First-principles data

Task: estimate the r²SCAN+D3(BJ) result for trigonal W2Ta2S7Se [P3m1].
Answer: atomic volume 19.0 Å^3/atom

Task: estimate the PBEsol result for tetragonal Li2Be2PSb [P4mm].
Answer: atomic volume 15.2 Å^3/atom

Q: What does HSE06 give for triclinic SrCu2SiSSe3 [P1]?
A: The atomic volume is 23.2 Å^3/atom.

Q: What does HSE06 give for monoclinic SnGe3STe3 [Pm]?
A: The atomic volume is 27.8 Å^3/atom.

Q: What does PBEsol give for tetragonal Mg2CdZn2S5 [I-4m2]?
A: The atomic volume is 21.6 Å^3/atom.

Q: What does PBEsol give for Ge3Si2C [I-4m2]?
A: The atomic volume is 17.9 Å^3/atom.

Task: estimate the N12 result for ZnNi2V2O8 [Cmce].
Answer: atomic volume 10.5 Å^3/atom

Q: What does LAK give for tetragonal CaPdAl6 [P4/mmm] (-1.6% biaxial strain in the (001) plane)?
A: The atomic volume is 19.2 Å^3/atom.

Task: estimate the HSE06 result for hexagonal Ti5In [P-62m] (-1% biaxial strain in the (0001) plane).
Answer: atomic volume 17.5 Å^3/atom

Task: estimate the LAK result for hexagonal Ta2P3 [P-6m2].
Answer: atomic volume 17.5 Å^3/atom

Q: What does r2SCAN give for tetragonal Zr4PtGe [I422]?
A: The atomic volume is 20.2 Å^3/atom.

Q: What does vdW-DF3-opt1 give for orthorhombic Sc5InN6 [Pmmm]?
A: The atomic volume is 11.4 Å^3/atom.

Q: What does HISS give for orthorhombic In2Al2NP3 [Amm2]?
A: The atomic volume is 19.6 Å^3/atom.

Q: What does LDA give for B5N2P2As [R3m]?
A: The atomic volume is 9.4 Å^3/atom.

Q: What does HSE06 give for tetragonal CaLa2Ru [P4/mmm]?
A: The atomic volume is 32.6 Å^3/atom.

Measurements on unstrained PbO2 (Pbcn) find a volume of 13.49 Å³/atom (diffraction).
Q: What does r2SCAN give for scrutinyite (lead dioxide) (+0.5% uniaxial strain along [100])?
A: The atomic volume is 13.7 Å^3/atom.

Task: estimate the PET-OMAD-S (machine-learned potential) result for monoclinic Be4Si3CN8 [C2] (-3.6% uniaxial strain along [001]).
Answer: atomic volume 7.9 Å^3/atom

In the lab, unstrained PbTe (Fm-3m) shows a volume of 33.36 Å³/atom (120 K, diffraction).
Q: What does MACE-MPA-0 (machine-learned potential) give for hexagonal lead telluride (PbTe) [P63/mmc] (-2.4% biaxial strain in the (11-20) plane)?
A: The atomic volume is 35.0 Å^3/atom.

When unstrained Mg2SiO4 (Pnma) is measured, the volume is 10.37 Å³/atom (diffraction).
Task: estimate the r2SCAN result for trigonal magnesium orthosilicate (Mg2SiO4) [P-3m1] (+0.5% biaxial strain in the (0001) plane).
Answer: atomic volume 10.5 Å^3/atom

Task: estimate the HSE06+D3(BJ) result for rhombohedral SrCdAsI [R-3m] (-2% biaxial strain in the (0001) plane).
Answer: atomic volume 29.9 Å^3/atom

Q: What does HSE06 give for In3AlGa2P6 [C2/m]?
A: The atomic volume is 18.5 Å^3/atom.

Q: What does HSE06 give for tetragonal SrMgAgSn2 [I-4m2] (+1.5% uniaxial strain along [001])?
A: The atomic volume is 26.9 Å^3/atom.

Task: estimate the SG4 result for tetragonal Mg5PdAl [P4/mmm].
Answer: atomic volume 20.2 Å^3/atom

Q: What does r2SCAN give for monoclinic CsK2Tl3I6 [Cm]?
A: The atomic volume is 46.8 Å^3/atom.

Q: What does LDA give for hexagonal YPd2Al [P63/mmc] (at 12 GPa)?
A: The atomic volume is 16.4 Å^3/atom.

Q: What does HISS give for trigonal Hf6N2O [P-31m] (at 5 GPa)?
A: The atomic volume is 14.9 Å^3/atom.

Experimentally, unstrained Mg3BN3 (P63/mmc) has a volume of 12.46 Å³/atom (diffraction).
Q: What does PBEsol give for tetragonal magnesium boron nitride (Mg3BN3) [P4/mmm] (+1% biaxial strain in the (001) plane)?
A: The atomic volume is 10.8 Å^3/atom.

Task: estimate the PET-OMat-S (machine-learned potential) result for tetragonal FePt2Ni [P4/mmm].
Answer: atomic volume 13.7 Å^3/atom

Q: What does WC give for hexagonal NaAlAsH [P63mc] (+1% uniaxial strain along [11-20])?
A: The atomic volume is 18.6 Å^3/atom.

Q: What does PET-MAD-S 1.6 (machine-learned potential) give for orthorhombic Cs4PdPtH4 [Cmmm]?
A: The atomic volume is 26.2 Å^3/atom.

Task: estimate the LDA result for tetragonal ZrTiZn [I4mm].
Answer: atomic volume 17.0 Å^3/atom

Task: estimate the PBEsol result for Al6Si5 [R-3c].
Answer: atomic volume 19.0 Å^3/atom